Calculations on gamma-calcium orthosilicate [Pnma, No. 62] with GGA-PBEsol yield a cell length a of 11.20 Å, a unit-cell parameter b of 6.727 Å, a unit cell dimension c of 5.071 Å, a ρ of 2.995 g/cm³, an average nearest-neighbor distance ⟨dNN⟩ of 1.833 Å and a shortest Si–X distance (X in the first shell) of 1.636 Å. Experiment gives it a = 11.211, b = 6.753, c = 5.074 Å (diffraction, on the paper's own axes) and a density of 2.97 g/cm³ (γ (shannonite)).
With r²SCAN, we obtain for TaVP2 [C2] (-1% biaxial strain in the (001) plane) a cell length a of 4.560 Å, a unit-cell parameter b of 10.96 Å, a unit cell dimension c of 7.256 Å, a ρ of 8.486 g/cm³, an average nearest-neighbor distance ⟨dNN⟩ of 2.414 Å and a shortest Ta–X distance (X in the first shell) of 2.441 Å.
With r²SCAN, we obtain for tetragonal NbZr3O8 [I4/mmm, No. 139] (at 1.5 GPa) a cell length a of 5.053 Å, a unit cell dimension c of 10.10 Å, a ρ of 6.367 g/cm³, an average nearest-neighbor distance ⟨dNN⟩ of 2.175 Å, a shortest O–X distance (X in the first shell) of 2.169 Å and a distance from O to its farthest first-shell neighbor of 2.195 Å.
Calculations on cubic Ba4AgV3O12 [Im-3m, No. 229] with PBE+U yield a cell length a of 8.166 Å.
With GGA-PBE, we obtain for orthorhombic Si3CGe2 [Imm2, No. 44] a cell length a of 3.640 Å, a unit-cell parameter b of 11.03 Å, a unit cell dimension c of 5.208 Å, a ρ of 3.837 g/cm³, an average nearest-neighbor distance ⟨dNN⟩ of 2.095 Å and a shortest Ge–X distance (X in the first shell) of 2.373 Å.
With GGA-PBE, we obtain for trigonal CdZn5S6 [P3m1, No. 156] (under biaxial strain of +3% in the (0001) plane) a cell length a of 4.014 Å, a unit cell dimension c of 18.91 Å, a ρ of 3.975 g/cm³, an average nearest-neighbor distance ⟨dNN⟩ of 2.379 Å, a shortest Cd–X distance (X in the first shell) of 2.522 Å and a distance from Cd to its farthest first-shell neighbor of 2.561 Å.
Calculations on R8 Si [R-3] with GGA-PBEsol yield a cell length a of 9.365 Å, a unit cell dimension c of 5.604 Å, a ρ of 2.630 g/cm³ and an average nearest-neighbor distance ⟨dNN⟩ of 2.359 Å. In experiments on Si (Fd-3m), the density is 2.3 g/cm³ (bulk).
With GGA-PBEsol, we obtain for Fe2O3 [R-3c] (-1.5% biaxial strain in the (0001) plane) a cell length a of 4.641 Å, a unit cell dimension c of 13.45 Å, a ρ of 6.340 g/cm³, an average nearest-neighbor distance ⟨dNN⟩ of 1.861 Å, a shortest Fe–X distance (X in the first shell) of 1.861 Å and a distance from Fe to its farthest first-shell neighbor of 1.941 Å. Experimentally, unstrained Fe2O3 (hematite, R-3c) has a density of 5.12 g/cm³.
Calculations on monoclinic CrHfCN [Cm, No. 8] with GGA-PBEsol yield a cell length a of 5.332 Å, a unit-cell parameter b of 3.131 Å, a unit cell dimension c of 5.198 Å, a ρ of 10.47 g/cm³, an average nearest-neighbor distance ⟨dNN⟩ of 2.127 Å and a lattice parameter β (conventional cell) of 110.4 °.
Calculations on 10H-zinc monosulfide [P6_3mc, No. 186] (uniaxial strain ε = +1.2% along [0001]) with GGA-PBE yield a cell length a of 3.838 Å, a unit cell dimension c of 31.82 Å, a ρ of 3.985 g/cm³, an average nearest-neighbor distance ⟨dNN⟩ of 2.360 Å, a shortest Zn–X distance (X in the first shell) of 2.359 Å and a distance from Zn to its farthest first-shell neighbor of 2.375 Å. In experiments on unstrained ZnS (phase not stated), the density is 4.079 g/cm³ (300 K). In experiments on unstrained ZnS (wurtzite 10H, P63mc), a = 3.824, c = 31.2 Å.
Calculations on orthorhombic MoCrO4 [Cmm2, No. 35] with GGA-PBE yield a cell length a of 6.548 Å, a unit-cell parameter b of 6.745 Å, a unit cell dimension c of 2.866 Å, a ρ of 5.560 g/cm³, an average nearest-neighbor distance ⟨dNN⟩ of 1.947 Å and a shortest O–X distance (X in the first shell) of 1.930 Å.
With GGA-PBE, we obtain for monoclinic Zr2PtNiSi4 [Pm, No. 6] (under biaxial strain of +1% in the (001) plane) a cell length a of 5.360 Å, a unit-cell parameter b of 4.015 Å, a unit cell dimension c of 5.730 Å, a ρ of 7.388 g/cm³, an average nearest-neighbor distance ⟨dNN⟩ of 2.533 Å and a shortest Ni–X distance (X in the first shell) of 2.410 Å.